Computed values

Crystal  Symmetry  Functional  V/N [Å³ per atom]  experimental value
marcasite-type RuSb2  -  DFT-r2SCAN  22  volume = 21.05 Å³/atom (diffraction)
C12H16N6O20Zn  P-1  r2SCAN+rVV10  9  -
Sr3Ca2Bi4  P2_1/c  r2SCAN+rVV10  35  -
NbTeO5  P1  DFT-r2SCAN  12  -
Y3PdZn3  Imm2  DFT-r2SCAN  22  -
In4GeSe4  Pa-3  r2SCAN+rVV10  28  -
Ce2Si2IBr  P3m1  r2SCAN+rVV10  28  -
TlY(SO4)2  C2/m  DFT-r2SCAN  17  -
NbW  Fd-3m  DFT-r2SCAN  17  -
YZrAs2  P4/mmm  DFT-r2SCAN  22  -
Y2ScPd5Al2  P4/mbm  DFT-r2SCAN  18  -
CsLiCuBr4  P-1  r2SCAN+rVV10  30  -
Y3Ga3V2O12  C2/c  r2SCAN+U  12  -
FeRh2Zn  Fm-3m  DFT-r2SCAN  13  -
Hf4ZrIn  C2/m  DFT-r2SCAN  22  -
Ba7In3N2  Cmmm  DFT-r2SCAN  35  -
CsLiThS3  Cmcm  r2SCAN+rVV10  28  -
PdF3  P321  DFT-r2SCAN  14  volume = 13.03 Å³/atom (diffraction)
TiIr4Zn3  I4/mmm  DFT-r2SCAN  14  -
Sc4ZrAl5  P4/mmm  DFT-r2SCAN  19  -
Tl2Sm2NpS6  C2/m  r2SCAN+rVV10  29  -
ThSi2-type PuSi2  -  DFT-r2SCAN  19  volume = 17.99 Å³/atom (diffraction)
C14H14CdN4S2  P21/c  r2SCAN+rVV10  11  -
BaAgAl  P2_1/c  DFT-r2SCAN  29  -